AuCuSn8 (space group C222, no. 21) (+0.8% uniaxial strain along [010]) was studied in SevenNet-0 (machine-learned potential), where its V/N equals 26 A^3/atom.
Measurements on SiC (51-layer polytype, R3m) find a volume of 10.34 Å³/atom (diffraction). SiC (space group Pmma, no. 51) was studied in DFT-PBE, where its V/N equals 11 A^3/atom.